Computed values

Ni9Al2Ge (space group #123) (+0.75% equibiaxial strain in (100)) was studied in r2SCAN, where its maximum spin magnetic moment on a single atom equals 0.383 Bohr magnetons.

FeNi2ReO6 (space group R3) was studied in r2SCAN, where its maximum spin magnetic moment on a single atom equals 3.980 Bohr magnetons.

MnGeO4 (space group #65) was studied in PBEsol+U, where its maximum spin magnetic moment on a single atom equals 2.920 Bohr magnetons.

LiAgMnF6 (space group #147) was studied in PBE+U, where its maximum spin magnetic moment on a single atom equals 3.040 Bohr magnetons.

YbMn2Sb2 (space group #164) (-3% equibiaxial strain in (0001)) was studied in PBEsol (remark: 4f moments left out), where its maximum spin magnetic moment on a single atom equals 3.510 Bohr magnetons, its strain energy per atom equals 10.27 meV/atom and its average in-plane stress (tensile positive) equals -2.135 GPa. Measurements on unstrained YbMn2Sb2 (trigonal CaAl2Si2-type, P-3m1) find an ordered moment of 3.6 μB (for Mn, neutron diffraction).

nickel oxide (NiO) (space group #166) was studied in BLYP, where its maximum spin magnetic moment on a single atom equals 1.331 Bohr magnetons. In experiments on it, the ordered moment is 2 μB (rhombohedral, for Ni, neutron diffraction).

Within r2SCAN, Rb2VOF4 (space group #63) is found to have a maximum spin magnetic moment on a single atom of 1.030 Bohr magnetons.

MnZnS2 (space group #8) (+1.5% equibiaxial strain in (010)) was studied in PW91, where its maximum spin magnetic moment on a single atom equals 4.337 Bohr magnetons.

Within B3LYP, Cd3MnTe4 (space group #25) (+1.5% equibiaxial strain in (001)) is found to have a maximum spin magnetic moment on a single atom of 4.433 Bohr magnetons.

Within PBEsol, manganese sulfate (MnSO4) (space group #63) (FM ordering) is found to have a maximum spin magnetic moment on a single atom of 4.520 Bohr magnetons. Experiment gives MnSO4 (Cmcm) an ordered moment of 4.8 μB (for Mn, 4.2 K, neutron powder diffraction).

Within PBE, Y2Ni3Ga9 (space group #63) is found to have a maximum spin magnetic moment on a single atom of 0.000 Bohr magnetons.

Within TPSS, κ-AlCo3C (space group Pm-3m) (on the lattice of MgCo3C) is found to have a maximum spin magnetic moment on a single atom of 0.630 Bohr magnetons.

Within PBE+U, HfVS4 (space group #11) is found to have a maximum spin magnetic moment on a single atom of 1.378 Bohr magnetons.

Within HSE06, yttrium orthoferrite (YFeO3) (space group #221) is found to have a maximum spin magnetic moment on a single atom of 3.967 Bohr magnetons.

Within LDA+U, HfVTi2O8 (space group #65) ([100] axis strained uniaxially by +1.6%) is found to have a maximum spin magnetic moment on a single atom of 0.961 Bohr magnetons.

Within PBE, Sr2GeMnO6 (space group #164) (remark: not the ground state) is found to have a maximum spin magnetic moment on a single atom of 2.689 Bohr magnetons.

Bi2TiFeO6 (space group #38) was studied in rVV10+U, where its maximum spin magnetic moment on a single atom equals 3.748 Bohr magnetons.

zinc chromite (ZnCr2O4) (space group #227) was studied in PBE (remark: not the ground state), where its maximum spin magnetic moment on a single atom equals 2.614 Bohr magnetons.

LaNi2Cd4 (space group #136) was studied in PBE, where its maximum spin magnetic moment on a single atom equals 0.000 Bohr magnetons.

lithium iron(III) pyrophosphate (LiFeP2O7) (space group #4) (+3% equibiaxial strain in (001)) was studied in PBE+U, where its maximum spin magnetic moment on a single atom equals 4.239 Bohr magnetons. In the lab, unstrained LiFeP2O7 (P21) shows an ordered moment of 4.6 μB (for Fe, at 1.5 K).

CuInF4 (space group Cmmm) was studied in MS2, where its maximum spin magnetic moment on a single atom equals 0.211 Bohr magnetons.

chromium(II) bromide (CrBr2) (space group #136) was studied in LDA (VWN), where its maximum spin magnetic moment on a single atom equals 3.533 Bohr magnetons.

Within PBE, BaVO3 (space group #221) (remark: doubtful) is found to have a maximum spin magnetic moment on a single atom of 0.229 Bohr magnetons.

Within PBE+U, Rb3FeF5 (space group #127) is found to have a maximum spin magnetic moment on a single atom of 3.770 Bohr magnetons.

Within r2SCAN, MnHf3O4F6 (space group #225) is found to have a maximum spin magnetic moment on a single atom of 4.650 Bohr magnetons.

Rb2MnO2 (space group #60) was studied in r2SCAN, where its maximum spin magnetic moment on a single atom equals 4.330 Bohr magnetons.

FeRhSi (space group #62) was studied in PBE, where its maximum spin magnetic moment on a single atom equals 2.300 Bohr magnetons.

Within r2SCAN, Ca6RhCr3O12 (space group #148) is found to have a maximum spin magnetic moment on a single atom of 2.820 Bohr magnetons.

Within PBEsol, SrMnSbF (space group #129) is found to have a maximum spin magnetic moment on a single atom of 3.512 Bohr magnetons.

La2TiGaO6 (space group #123) (at 15 GPa) was studied in HSE06, where its maximum spin magnetic moment on a single atom equals 0.430 Bohr magnetons.

Within PBE, ZrTa2VN4 (space group #65) (at 3 GPa) (remark: doubtful) is found to have a maximum spin magnetic moment on a single atom of 0.426 Bohr magnetons.

hexagonal erbium disilicide (-1% equibiaxial strain in (0001)) was studied in PBEsol, where its maximum spin magnetic moment on a single atom equals 2.364 Bohr magnetons and its average in-plane stress (tensile positive) equals -1.488 GPa.